[r²SCAN + SOC] monoclinic AlNaP (C2/m): valence-band spin-splitting energy = 0.00 meV, valence-band spin-splitting coefficient α = 0.00 eV Å, spin splitting of the conduction band = 0.00 meV, conduction-band spin-splitting constant α = 0.00 eV Å
[r²SCAN + SOC] Sc2CoPt9 (P4/mmm): magnetic anisotropy constant K = 1.74 MJ/m³, magnetocrystalline anisotropy energy = 2.0 meV per magnetic atom
[DFT-r2SCAN] orthorhombic AlLaMgPt (Amm2): mean atomic volume = 22.0 Å³/atom
[DFT-r2SCAN] monoclinic Ga4Hf3Pd2 (C2/m): n(Hf 5d) per atom summed over filled states = 3.0, normalized first moment of the occupied Hf 5d projected density of states about EF = -2.50 eV, n(Pd 4d) per atom summed over filled states = 9.1, normalized first moment of the occupied Pd 4d projected density of states about EF = -3.97 eV, n(Ga 4s) per atom summed over filled states = 1.0, normalized first moment of the occupied Ga 4s projected density of states about EF = -7.20 eV
[r²SCAN+U] cubic Ba2NiO6Te (Fm-3m): band gap pressure coefficient = 59.4 meV/GPa, computed ∂Eg/∂(ln V) = -7.98 eV, computed slope of the minimum direct gap vs. ln(V/V0) = -7.98 eV, logarithmic derivative of the magnetic moment with respect to volume = 0.01, bulk modulus of elasticity = 134 GPa; vs experiment: Ba2NiO6Te (12-layer polytype, R-3m): bulk modulus 102 GPa (powder, synchrotron XRD in diamond anvil cell)
[r²SCAN+rVV10] monoclinic PdPtSe4 (C2/m): absorptive part of the interband relative permittivity at 0.5 eV = 31, absorptive part of the interband relative permittivity at 0.75 eV = 28, absorptive part of the interband relative permittivity at 1 eV = 40, absorptive part of the interband relative permittivity at 1.25 eV = 38, absorptive part of the interband relative permittivity at 1.5 eV = 27, absorptive part of the interband relative permittivity at 2 eV = 25
[DFT-r2SCAN] cubic Ga12RhY4 (Im-3m): n(Ga 4p) per atom summed over filled states = 2.0, normalized first moment of the occupied Ga 4p projected density of states about EF = -3.27 eV
[DFT-r2SCAN] rhombohedral B2CaNi7Sr2 (R-3m): principal component of the electric field gradient at the strontium site = -2.64 ×10²¹ V/m², Sr-site field-gradient asymmetry parameter = 0.00, absolute value of the nuclear quadrupole coupling constant of strontium = 19.5 MHz, Sr NQR frequency ν_NQR (highest line) = 3.25 MHz, principal component of the electric field gradient at the calcium site = 5.95 ×10²¹ V/m², Ca-site field-gradient asymmetry parameter = 0.00
[DFT-r2SCAN] tetragonal Ga2GeSe (I-42d): electron effective mass = 0.06 m_0
[DFT-r2SCAN] tetragonal Ag3Pd4Sn (I4/mmm): n(Sn 5p) per atom summed over filled states = 2.6, normalized first moment of the occupied Sn 5p projected density of states about EF = -4.03 eV
[DFT-r2SCAN] monoclinic Ge3Rh4Sb (Pm): electronic density of states at the Fermi level N(EF) = 0.30 per eV per atom
[DFT-r2SCAN] Sr2MgGa2 (C2/m): reflectance at 450 nm = 52 %, reflectance at 550 nm = 52 %, reflectance at 633 nm = 53 %, reflectance at 650 nm = 53 %
[DFT-r2SCAN] Ra3SeO6 (R-3): dNN(Se–O) = 1.82 Å, dNN(Ra–O) = 2.58 Å
[r²SCAN shifted to the HSE06 gap] Sc2CHF (P3m1): computed E_onset − Eg = 0.37 eV, absorption threshold for vertical transitions at α = 10 μm⁻¹ = 2.32 eV, direct absorption coefficient at 589 nm = 0.00 per μm, maximum theoretical PV efficiency for a 0.5-micrometer-thick absorber (direct absorption only) = 13.2 %
[DFT-HSE06] KCdVBr6 (C2/c): computed smallest direct band-gap energy Eg,dir = 2.73 eV
[DFT-r2SCAN] cubic AlHfMnRu (F-43m): density of states at the Fermi energy including spin-orbit interaction = 0.56 per eV per atom, cohesive energy including spin-orbit coupling = 5.27 eV/atom